{"formula": "monoclinic V2P3O10", "sg": "#11", "xc": "r2SCANh", "largest atomic magnetic moment [μ_B]": 1.85, "J_s [T]": 0.00, "energy gain of the FM state over the most stable alternative spin configuration [meV per magnetic atom]": -5}
{"formula": "rhombohedral CdAlSbTe", "sg": "#160", "xc": "r2SCANh", "remark": "without LO-TO splitting", "ω_max(Γ) [cm^-1]": 305}
{"formula": "La2ZnO4", "sg": "Pnma", "xc": "hybrid DFT (HSE06)", "E_form [eV/atom]": -2.93}
{"formula": "tetragonal ordered Cd0.75Zn0.25Te", "sg": "#121", "case": "(102) surface", "xc": "r2SCAN+rVV10", "E_vac − E_VBM [eV]": 5.49}
{"formula": "HgGa4Sb4Te", "sg": "R3m", "xc": "r2SCAN+rVV10", "volumetric mass density [g/cm^3]": 6.13, "E_hull (compound itself excluded from the hull) [meV/atom]": 14, "atomisation energy per atom [eV/atom]": 2.83}
{"formula": "hexagonal ScNi2Ge", "sg": "#194", "case": "(0001) surface, no spin", "xc": "DFT (r2SCAN)", "specific surface energy [J m⁻²]": 1.68}
{"formula": "orthorhombic Mg2CdS3", "sg": "#43", "xc": "G0W0 from r2SCAN (with r2SCAN's spin-orbit coupling added)", "minimum vertical band gap from one-shot GW with spin-orbit coupling [eV]": 4.27, "calculated energy difference between the lowest direct and fundamental quasiparticle gaps (G₀W₀ including spin–orbit coupling) [eV]": 0.00}
{"formula": "orthorhombic Mn3Fe", "sg": "#71", "xc": "r2SCAN+rVV10", "volume [Å3/atom]": 12.4}
{"formula": "hexagonal KScS2", "sg": "#194", "xc": "r2SCAN+rVV10", "volume [Å3/atom]": 22.7, "expt.": "KScS2 (R-3m): volume = 22.76 Å³/atom (292 K, diffraction)"}
{"formula": "orthorhombic Ge2ON2", "sg": "#36", "xc": "DFT (r2SCAN)", "magnetic moment per atom [μB/atom]": 0.00}
{"formula": "tetragonal Zr2Co", "sg": "#140", "xc": "DFT (r2SCAN)", "modulus of rigidity [GPa]": 29, "tensile modulus [GPa]": 81}
{"formula": "anti-ThCr2Si2-type Er2BiO2", "sg": "I4/mmm", "case": "(101) surface", "xc": "DFT (r2SCAN)", "specific surface energy [J m⁻²]": 0.92}